Simulation summary

| Crystal | Space group | Theory | Bulk elastic modulus [GPa] | expt. |
|---|---|---|---|---|
| BaCaSb4 | Pm | r²SCAN+rVV10 | 36 | - |
| inverse spinel Mg₂TiO₄ | Imma | r2SCAN | 160 | Mg2TiO4 (alloy, Fd-3m): bulk modulus 175 GPa (synchrotron XRD in diamond-anvil cell to 14.9 GPa) |
| Cu₂Te | C2/m | r²SCAN+rVV10 | 41 | - |
| La3TaO7 | P-1 | r2SCAN | 148 | - |
| Pt3P2S8 | P-3m1 | r²SCAN+rVV10 | 18 | - |
| AlPS₄ | I222 | r²SCAN+rVV10 | 17 | - |
| Mg₇In | I4/mmm | r2SCAN | 42 | - |
| SrCa₅Mg₂ | Immm | r2SCAN | 19 | - |